DFT results

Crystal & Symmetry & System & Method & Result & measured \\
\hline
plutonium & Fddd & +1.2% equibiaxial strain in (010) & r2SCAN meta-GGA & atomic volume 17.5 A^3/atom & unstrained Pu (P21/m): volume = 20.03 Å³/atom (diffraction) \\
C$_{10}$H$_{15}$N$_3$O$_8$ & P1 & 4 GPa & HSE06+D3 & lattice parameter a 4.878 Å; b-axis lattice constant 7.641 Å; c 7.825 Å; calculated density 1.899 g cm⁻³; mean nearest-neighbor separation 1.102 Å; minimum first-shell coordination distance d$_{min}$ of N 1.024 Å & - \\
hexagonal lanthanum oxide & P-3m1 & -2% equibiaxial strain in (11-20) & DFT (PBEsol) & strain energy 6.551 meV atom⁻¹; avg. in-plane stress (+ = tension) -3.195 GPa & - \\
Ag$_2$ScAsSe$_4$ & Imma & - & PET-MAD-S 1.6 (machine-learned potential) & atomic volume 21.8 A^3/atom & - \\